Calculated properties

ScMgNO [Pbcm, no. 57], external pressure of 6 GPa | DD-r2SCANH | calculated minimum vertical band gap 3.348 eV
C2Br3N [P21/c, no. 14], external pressure of 1.5 GPa | r2SCAN+D3(BJ) | atomic volume 23 Å3/atom
Fe10AlGa5 [Immm] | WC (remark: doubtful: it includes the strain energy of another functional's geometry) | formation enthalpy -0.1 eV per atom
Mn7Pd9 [I4/mmm], at 3 GPa | DFT-PBEsol (remark: not the ground state) | calculated band gap E_g 0.0 eV
Pd3S [Cmcm], +1.5% uniaxial strain along [100] | HISS | calculated band gap E_g 0.0 eV
In2GaAlSb4 [Amm2], +0.5% biaxial strain in the (001) plane | DFT-r2SCAN | E_strain 0.366 meV/atom | average in-plane normal stress (+ tensile, − compressive) 0.369 GPa
C5H3BrN2Te2 [P1, no. 1], external pressure of 4 GPa | rVV10 | atomic volume 14 Å3/atom
TaNbI6Br2 [C2], -1.5% uniaxial strain along [010] | MN12-SX | calculated minimum vertical band gap 0.925 eV
WCaF6 [Fm-3m, no. 225] | MS2 | density of electronic states g(E) within roughly 0.2 eV on either side of the Fermi level 1.875 states/eV per atom
Al7P6Sb [Cm], -0.75% uniaxial strain along [010] | DFT-r2SCAN | calculated band gap E_g 0.8 eV
monoclinic Cu2SiS3, external pressure of 2.5 GPa | DFT-HSE06 | atomic volume 17 Å3/atom
Cd4KRbCs2P4 [C2/m, no. 12], +2% (010) biaxial strain | DFT-PBEsol | atomic volume 31 Å3/atom
strontium nitride chloride [Fd-3m, no. 227] | r2SCANh | calculated minimum vertical band gap 2.295 eV
Os3Ge [Pm-3m] | DFT (LDA) | density of electronic states g(E) within roughly 0.2 eV on either side of the Fermi level 1.752 states/eV per atom | avg. Fermi velocity v_F 2.887 10⁵ m/s | maximum local spin moment 0.000 Bohr magnetons
Lu8O8H7F [R3m, no. 160] | DD-r2SCANH | calculated band gap E_g 5.2 eV
GaZnCu6 [P-6m2, no. 187] | DFT-r2SCAN | lattice parameter a 5.144 angstrom | lattice parameter c 4.203 angstrom | volumetric mass density 8.903 g/cm^3 | mean NN distance 2.556 angstrom
MnCoGe [I4mm] | DFT-PBEsol | volumetric mass density 8.874 g/cm^3 | mean NN distance 2.439 angstrom | lattice parameter a 2.815 angstrom | average distance from the Mn site to its 14 nearest neighbors 2.649 angstrom
Sn2CoLa6 [P-62m, no. 189], +1.5% (0001) biaxial strain | DFT-PBEsol | atomic volume 29 Å3/atom
Pd8Mn [I4/mmm, no. 139] | DFT-HSE06 | density of electronic states g(E) within roughly 0.2 eV on either side of the Fermi level 0.434 states/eV per atom | spin polarization near the Fermi level -59.34 % | maximum local spin moment 4.437 Bohr magnetons
TlCuTe2 [P-4m2, no. 115] | PBEsol+D3(BJ) | lowest optical-branch frequency at the BZ center (negative for an imaginary mode) 32.87 cm-1
CoMo4Ti [C2/m, no. 12] | DFT-r2SCAN | magnetization M 0.3 Bohr magnetons per atom
AlY2Si [Amm2, no. 38] | WC | atomic volume 23 Å3/atom
chalcopyrite silver gallium selenide | DFT-HSE06 | atomic volume 25 Å3/atom [measured: volume 24.42 Å³/atom (diffraction)]
C4N5S3 [P-1, no. 2], external pressure of 4 GPa | r2SCAN+D3(BJ) | lattice parameter a 3.930 angstrom | cell parameter along the b axis 8.060 angstrom | lattice parameter c 9.463 angstrom | volumetric mass density 2.534 g/cm^3 | mean NN distance 1.425 angstrom | d_min(N–first shell) 1.321 angstrom [measured: C4N5S3 (P-1): a = 4.446, b = 8.407, c = 9.671 Å (single crystal, 293 K, single-crystal X-ray diffraction, on the paper's own axes)]